First-principles data

Cd2Zn6S5Te3 in P3m1 by HSE06 hybrid DFT => theoretical widest gap near the Fermi level 0.581 eV, theoretical gap between filled and empty levels 0.581 eV
Sc4Ru3Ga in R-3m, (10-10) slab, slab thickness = 5.2 Å by r2SCAN+SOC (remark: doubtful: it includes the strain energy of another functional's geometry) => surface energy 2.00 J/m²
Be2AsN3 in Cmc21 by PBEsol+D3(BJ) => volume 8.5 Å³ per atom
IrGeSe, (001) surface slab, approximately 14 Å thick, indexed in the ordered unit cell, with Te on the outermost Se sites by HSE06 hybrid DFT (remark: doubtful: this k-mesh is coarse for a metal) => work function 4.65 eV
TiVRuSn in F-43m, (110) slab, slab thickness = 11.1 Å by HSE12s (remark: doubtful: it includes the strain energy of another functional's geometry) => surface energy 2.13 J/m²
Ca3Ag2Zn in P4/mmm, (110) slab, slab thickness = 5.1 Å by HSE06 hybrid DFT => work function 2.80 eV
Cd3HgS4 in Amm2 by MS2 => formation energy -0.49 eV per atom
Mo3Pt5 in Cmmm by rev-vdW-DF2 => density of states within about 0.4 eV of the Fermi level 1.055 states/eV per atom
Pb5S2Te3 in C2/m, As substituting for Te (site 1 of 2), 1 in 9 by r2SCAN meta-GGA => theoretical widest gap near the Fermi level 0.671 eV, theoretical gap between filled and empty levels 0.000 eV
SmN in Fm-3m by r2SCAN meta-GGA => spin polarisation near the Fermi level 99.90 %, largest spin moment on one atom 5.020 μB [experimental value: ordered moment = 0.035 μB (for Sm)]
Cd6S2Se3Te in P3m1, In substituting for Cd (site 3 of 6), 1 in 24 by DFT (PBEsol) => lattice constant a 4.297 Å, lattice constant c 21.08 Å, mean distance from the doped site to its 4 nearest neighbours 2.660 Å, change in volume per atom 0.747 %
Ni3Fe in P4/nmm, (100) slab, slab thickness = 4.9 Å by DFT (PBEsol) => work function 4.51 eV
Sc2Si3Ge3 in C2/m by PET-OMat-S (machine-learned potential) => formation energy -0.34 eV per atom
Ti3Fe2Pd in P4/mmm, (110) slab, slab thickness = 4.1 Å by r2SCAN meta-GGA => surface energy 2.24 J/m²
BaPdAg2 in R-3m, (10-10) slab, slab thickness = 8.0 Å by DFT-LDA => density of states within about 0.2 eV of the Fermi level 0.345 states/eV per atom
Hf3ScGe4Sb4 in I4mm by r2SCAN meta-GGA (remark: doubtful) => density of states within about 0.4 eV of the Fermi level 0.373 states/eV per atom
Sr4Cu2Al3 in C2/m by optPBE-vdW (remark: doubtful: it includes the strain energy of another functional's geometry) => formation energy -0.20 eV per atom
Pt2S3Se in Pm, neutral Pt vacancy (next to 5 S and 1 Se), 24-atom cell, from the pure elements by r2SCAN+rVV10 (remark: doubtful: it includes the strain energy of another functional's geometry) => formation energy 3.88 eV
Pd5Cu4 in I4/mmm, (101) slab, slab thickness = 6.7 Å by WC => density of states within about 0.2 eV of the Fermi level 0.932 states/eV per atom
TiNbMo2Al12 in I4/mmm, neutral Nb-on-Al antisite (next to 8 Al and 4 Mo), 32-atom cell, from the pure elements by HSE06 hybrid DFT (remark: doubtful: it includes the strain energy of another functional's geometry) => formation energy 0.61 eV
chalcopyrite CuAlSe2 in I-42d, Ni substituting for Cu, 25% Ni by evGW@r2SCAN => theoretical widest gap near the Fermi level 0.981 eV, theoretical gap between filled and empty levels 0.981 eV [experimental value: undoped CuAlSe2 (I-42d): band gap = 2.67 eV (direct)]
SnSi6C in Cm, (010) slab, slab thickness = 3.6 Å by HSE06 hybrid DFT => theoretical band gap 0.96 eV
TiCu3O4 in P2/m by optB88-vdW (remark: doubtful: the moment doesn't fit the electron count, so bands are partly filled on this k-mesh) => theoretical gap between filled and empty levels 0.000 eV
HfTa2Si2 in P4/mbm by AM05 (remark: doubtful: it includes the strain energy of another functional's geometry) => formation energy -0.74 eV per atom